Simulation summary

LDA run on Nb3WFe2 (P4/mmm, tetragonal), ferromagnetic configuration finished: magnetic moment = 0.28 Bohr magnetons per atom
HSE06 run on Bi2LaGaO6 (R3), on the lattice of Bi2LaAlO6 finished: absorption edge at α = 10 μm⁻¹ = 4.330 eV, spectral reflectance at 589 nm = 14.89 %, index of refraction at 589 nm = 2.257, 589 nm extinction coefficient = 0.000, index of refraction at 193 nm = 2.529, 193 nm extinction coefficient = 1.274
revTPSS run on MgCd2HgS4 (I-42m, tetragonal), under uniaxial strain of +0.8% in the [100] direction finished: hole effective mass mh* harmonically averaged over directions = 0.437 m_e, median optical transition energy = 5.654 eV
vdW-DF run on KSnH (P2_1/m, monoclinic) finished: hole effective mass mh* harmonically averaged over directions = 0.364 m_e
PET-MAD-S 1.6+D3(BJ) (machine-learned potential) run on Bi6S2Te7 (C2/m, monoclinic), -3% equibiaxial strain in (100) finished: energy relative to the unstrained structure = 10.44 meV/atom, average in-plane stress (tensile positive) = -0.845 GPa
r2SCAN+D3(BJ) run on SeO2 (P2_12_12_1, orthorhombic), under 3 GPa finished: atomic volume = 13.1 Å³ per atom [lab value: SeO2 (P42/mbc) at ambient pressure: volume = 14.65 Å³/atom (173 K, diffraction)]
PET-OMAD-S (machine-learned potential) run on Nb3Ru2Mo2 (R-3m) finished: atomic volume = 15.6 Å³ per atom
TPSS run on D022-TiNi3 (remark: doubtful: it includes the strain energy of another functional's geometry) finished: E_form = -0.43 eV per atom [lab value: TiNi3 (P63/mmc): formation enthalpy = -140.16 kJ/mol (298 K)]